PET-MAD-S 1.6 (machine-learned potential) predicts that hexagonal WP in P-6m2, No. 187 has a volume of 14.5 Å³ per atom. When WP (Pnma) is measured, the volume is 14.39 Å³/atom (diffraction).